First-principles data

1. stannite Cu2ZnGeS4 in I-42m: PBE+rVV10L (remark: doubtful: it includes the strain energy of another functional's geometry) formation energy -0.49 eV per atom
2. WC-type VN in P6̄m2: WC density of states at the Fermi level 0.140 states/eV per atom
3. hcp Ir in P63/mmc, +1% biaxial strain in the (0001) plane: PBEsol volume 14.3 Å³ per atom [experimental value: unstrained Ir (Fm-3m): volume 14.15 Å³/atom (diffraction)]
4. PtCd3Se3Te in P4/mmm, on the lattice of PtGe3Se3Te: PBEsol (remark: doubtful) density of states within about 0.2 eV of the Fermi level 0.275 states/eV per atom
5. Mn₂PrGe₂C in P4/mmm: PBE density 7.839 g/cm³, mean distance to the nearest neighbour 2.276 Å, lattice constant a 3.941 Å, lattice constant c 5.564 Å, mean distance from the Pr site to its 18 nearest neighbours 3.186 Å
6. Cu₂Co₂PtIr in P3m1, +0.5% uniaxial strain along [0001]: PBEsol volume 12.5 Å³ per atom
7. Pr2CuO4 in I4/mmm, -3% uniaxial strain along [100], other dimensions held: PBEsol mean distance to the nearest neighbour 2.125 Å, shortest distance from Pr to its first shell of neighbours 2.282 Å, longest distance from Pr to its first shell of neighbours 2.583 Å
8. BaGeO₃ in P6₃/mmc: MACE-MPA-0 (machine-learned potential) volume 14.5 Å³ per atom
9. Bi₂PbTe₄ in I4̄m2, at 6 GPa: PBEsol volume 31.2 Å³ per atom
10. NiWTi₂Si₄ in Pm, -2.4% biaxial strain in the (001) plane: PBEsol lattice constant a 4.725 Å, lattice constant b 3.608 Å, lattice constant c 6.375 Å, density 6.949 g/cm³, mean distance to the nearest neighbour 2.344 Å, shortest distance from W to its first shell of neighbours 2.519 Å
11. ordered MnS₀.₅Te₀.₅ in P3m1, at 1.5 GPa: PBE mean Fermi velocity 1.549 10⁵ m/s, largest spin moment on one atom 4.326 μB
12. rhombohedral Ni3Se2 in R32: PBEsol (remark: without LO-TO splitting) highest zone-center phonon frequency 285 cm⁻¹
13. cubic PbTiO3 in Pm-3m: r2SCAN hole mass (harmonic mean over directions) 0.447 m_e
14. Ta₂O₅ in Cmmm, -1% biaxial strain in the (001) plane: rev-vdW-DF2 volume 13.5 Å³ per atom [experimental value: unstrained Ta2O5 (Pmmm): volume 12.73 Å³/atom (diffraction)]
15. Ba2AlNbO6 in P4/mmm: MACE-MPA-0 (machine-learned potential) lowest optical phonon at the zone centre (negative if imaginary) 61.01 cm⁻¹
16. Co₃Pd in Pmmm: EAM (force field) lowest optical phonon at the zone centre (negative if imaginary) 113.4 cm⁻¹
17. hexagonal La₂O₂S, +4.5% shear strain between [11-20] and [1-100]: LDA theoretical smallest direct gap 3.275 eV
18. Al₈NbTa₂Ti in Imm2: PET-OMAD-S (machine-learned potential) volume 15.8 Å³ per atom
19. TiGeN2O in Cm: r2SCAN theoretical band gap 2.47 eV
20. wurtzite H₄NF, +6.75% shear strain between [1-100] and [0001]: PBEsol energy relative to the unstrained cell 0.735 meV/atom, shear stress 0.333 GPa
21. Ga₂In₂Se₃Te in P3m1: PBE+D3(BJ) lattice constant a 3.970 Å, lattice constant c 16.48 Å, density 5.417 g/cm³, mean distance to the nearest neighbour 2.605 Å
22. ordered In₀.₇₅Al₀.₂₅N in Pm, +1.5% biaxial strain in the (100) plane: PBEsol hole mass (harmonic mean over directions) 0.164 m_e, energy relative to the unstrained cell 5.119 meV/atom, mean in-plane stress, positive in tension 4.084 GPa
23. HfSSe in P3m1: LDA volume 22.1 Å³ per atom
24. TaNbSe5 in Pmm2: r2SCAN mean electron effective mass 0.93 electron masses